## NbMoCo4 (P-3m1)
SevenNet-0 (machine-learned potential) results
remark: without LO-TO splitting
ω_max(Γ): 333 cm-1

## CaPb(1 1 0) surface (P4/mmm), 15.1 Å thick film
GGA-PBEsol results
calculated E_g: 0.00 eV

## AuCu4 (Immm), neutral point defect V_Cu (next to 1 Au and 11 Cu), Cu-rich environment, 35 atoms per supercell
r2SCAN+SOC results
remark: doubtful: it includes the strain energy of another functional's geometry
formation energy: 1.16 eV

## Mg3La4Co2 (P2/m), neutral point defect V_Mg (10-fold site), 36-atom supercell, elemental reference states
GGA-PBEsol results
formation energy: 1.20 eV

## TiTa2NbC4 (I-4m2)
r²SCAN results
N(E) within ~0.2 eV of E_F: 0.310 states/eV per atom

## Ir2P3N (P21)
AM05 results
remark: doubtful: it includes the strain energy of another functional's geometry
ΔE_f: -0.35 eV/atom

## ordered Ba0.8Ca0.2F2 (I4/m), neutral point defect V_Ba, supercell of 30 atoms
GGA-PBEsol results
M_tot per cell: 2 μB
maximum atom-resolved spin moment: 0.482 μB

## SrMoNiP2 (I-4m2), neutral Mo-on-Ni antisite, 25-atom cell
r²SCAN results
N(E) within ~0.4 eV of E_F: 0.521 states/eV per atom

## Zr3NbTi2Ge4 (Amm2)
r²SCAN results
ΔE_f: -0.78 eV/atom

## La6Ge3I5 (P-1), neutral point defect V_La (next to 4 Ge and 2 I), supercell of 28 atoms
r²SCAN results
mean outward NN displacement Δr around the defect: 0.122 Å
largest displacement magnitude among host-lattice atoms: 0.223 Å

## Ru2Rh3CoAl6 (I4/mmm)
HSEsol results
remark: doubtful
N(E) within ~0.4 eV of E_F: 0.193 states/eV per atom

## SrRuAgP (P4/nmm)
HSE results
remark: doubtful: it includes the strain energy of another functional's geometry
ΔE_f: -0.73 eV/atom

## HfAlC2(1 1 0) surface (P4/mmm), 11.3 Å thick film
HSE results
N(E) within ~0.2 eV of E_F: 0.490 states/eV per atom

## Zr3Co2PdAl3 (P-62m)
vdW-DF-cx results
N(E) within ~0.2 eV of E_F: 0.556 states/eV per atom

## monoclinic InVO4 (C2/m), Pb substituting for In (site 1 of 2), 1 in 4
GGA-PBEsol results
M_tot per cell: 0.996 μB
maximum atom-resolved spin moment: 0.261 μB

## Ca2Zn2Bi3 (P-1), point defect Pb_Bi (next to 1 Bi, 6 Ca and 1 Zn), sublattice concentration 1/12
HSE results
N(E) within ~0.4 eV of E_F: 0.134 states/eV per atom

## BiSF, point defect O_S in a sheet, 8.33% O substitution
HSEsol results
remark: doubtful
ionization potential: 7.64 eV

## YB6 (Pm-3m), Ru substituting for Y, 1 in 8
GGA-PBEsol results
substitution energy: 4.94 eV

## rock-salt lead telluride, point defect Mn_Pb, sublattice concentration 1/16
r²SCAN results
calculated maximum gap around the Fermi energy: 1.040 eV
calculated ε(lowest unoccupied) − ε(highest occupied): 1.040 eV
experimental value: undoped PbTe (rock salt, Fm-3m): band gap 0.19 eV (4 K, earlier experiment)

## Ga2SSe2 (Cm)
optPBE-vdW results
remark: doubtful: it includes the strain energy of another functional's geometry
ΔE_f: -0.63 eV/atom

## Zr3C2N(10-10) surface (P-3m1), 8.5 Å thick film
HSE results
N(E) within ~0.2 eV of E_F: 0.412 states/eV per atom

## Ca2SnTe3 (Immm)
HSE results
ΔE_f: -1.30 eV/atom

## Sc4Ge2O (I4/mmm)
r2SCAN+rVV10 results
ΔE_f: -1.56 eV/atom

## Ag2Al (P-62m)
r2SCAN-L results
N(E) within ~0.4 eV of E_F: 0.273 states/eV per atom

## Hf3NbTi2C6 (C2/m), neutral point defect V_Ti, supercell of 24 atoms
r²SCAN results
N(E) within ~0.4 eV of E_F: 0.294 states/eV per atom

## CaIrGa3 (I4mm), neutral point defect V_Ga (5-fold site), supercell of 25 atoms
optB88-vdW results
N(E) within ~0.4 eV of E_F: 0.472 states/eV per atom

## SbTe (P-3m1), point defect As_Sb (site 1 of 3), sublattice concentration 1/24
rVV10 results
substitution energy: 0.36 eV

## In4GaAlN6 (R3), Pb substituting for In (site 2 of 2), 1 in 8
r2SCAN+rVV10 results
substitution energy: 2.01 eV

## CaCu2O3(1 0 0) surface (Pmmn), 6.1 Å thick film
GGA-PBEsol results
N(E) within ~0.2 eV of E_F: 0.750 states/eV per atom

## Cd2Ge2P3As (C2)
HSE results
average distance from Ge to its 4 nearest neighbors: 2.361 Å

## InGaAl3N5 (Cm), Ge substituting for Al (site 2 of 3), 1 in 9
HSE results
calculated maximum gap around the Fermi energy: 2.702 eV
calculated ε(lowest unoccupied) − ε(highest occupied): 0.000 eV

## Fe3Co2(0 0 1) surface (I4/mmm), 7.0 Å thick film
GGA-PBEsol results
nearest-neighbor distance averaged over all atoms: 2.400 Å
separation of the film's two opposite outermost atomic planes: 5.530 Å
shortest nearest-neighbor distance: 2.392 Å